ScRh3B (space group Pm-3m) by PET-OMAD-S (machine-learned potential) → K_0 201 GPa
NaCl-type scandium monoarsenide, under biaxial strain of -2% in the (001) plane by DFT (PBEsol) → crystallographic density D_x 5.203 g/cm3, mean nearest-neighbour (NN) spacing 2.651 angstrom, minimum distance from As to its nearest neighbors 2.651 angstrom, maximum first-shell bond length around arsenic 2.722 angstrom, ε_⊥ (normal to the (001) plane) 0.605 %
defect chalcopyrite zinc selenogallate (space group I-4) by DFT (PBEsol) → c13 33.05 GPa, c33 67.10 GPa, c44 36.37 GPa, Voigt-Reuss-Hill Poisson ratio ν_VRH 0.245, polycrystalline P-wave velocity 3.852 km/s, transverse elastic wave velocity in the polycrystal 2.238 km/s
ordered WGe0.5Si0.5 (space group P-6m2) by PET-MAD-S 1.6 (machine-learned potential) → K_0 218 GPa
rhombohedral aluminum trifluoride, under 10 GPa by PET-MAD-S 1.6+D3(BJ) (machine-learned potential) → min. optical phonon freq. at Γ (imag. as negative) 223.1 cm^-1, lattice thermal conductivity (κ_xx + κ_yy + κ_zz)/3 at room temperature 30.19 W m⁻¹ K⁻¹, κ_lat ⊥ c at room temperature 25.52 W m⁻¹ K⁻¹, c-axis lattice thermal conductivity at room temperature 39.52 W m⁻¹ K⁻¹, isotropic average of the lattice thermal conductivity tensor at room temperature in the absence of isotopic disorder 30.19 W m⁻¹ K⁻¹ [experimental value: AlF3 (phase not stated): thermal conductivity 0.31 W/(m K) (cross-plane, 0.194-0.544 um film on sapphire)]
zinc-blende AlAs (space group F-43m), +4.5% uniaxial strain along [001] by GW (G0W0@PBE) → theoretical direct band gap 2.675 eV [experimental value: unstrained AlAs (zincblende, F-43m): smallest direct gap 3.14 eV (300 K, transmission)]
Ir (iridium), under biaxial strain of +3% in the (001) plane by GFN1-xTB (tight binding) → V/N 15.8 Å³/atom [experimental value: unstrained Ir (Fm-3m): volume 14.15 Å³/atom (diffraction)]
LiRuAl2 (space group Fm-3m) by DFT (LDA) → K_0 139 GPa
CaAl2Si2-type BaMg2As2 (space group P-3m1) by DFT (PBE) → E_f -0.96 eV per atom
alpha-molybdenum diboride (space group P6/mmm), in the unit cell of NbB2 by rev-vdW-DF2 → K_0 242 GPa [experimental value: MoB2 (P6/mmm): bulk modulus 317 GPa (powder, synchrotron XRD in a diamond anvil cell to 32.1 GPa)]
cubic lithium sulphide by DFT (PBEsol) → V/N 15.1 Å³/atom [experimental value: volume 15.62 Å³/atom (diffraction)]
Pt (platinum) by WC+SOC → electronic density of states near the Fermi level (within about 0.2 eV) 1.567 states/eV per atom, mean Fermi velocity ⟨v_F⟩ 4.120 10⁵ m/s
ordered Sc0.5In0.5N (space group P-4m2), under biaxial strain of +2% in the (001) plane by hybrid DFT (HSE06) → theoretical direct band gap 3.034 eV
ScGa2AlN4 (space group Cmmm) by DFT (PBEsol) → CBM effective mass 0.21 mₑ
tetragonal germanium oxide, +3% (001) biaxial strain, out-of-plane dimension fixed by rigid-ion Morse (force field) → strain energy E_s 28.56 meV/atom, average in-plane stress (tensile positive) 14.58 GPa
InB3P4 (space group P-4m2) by GFN1-xTB (tight binding) → min. optical phonon freq. at Γ (imag. as negative) -83.01 cm^-1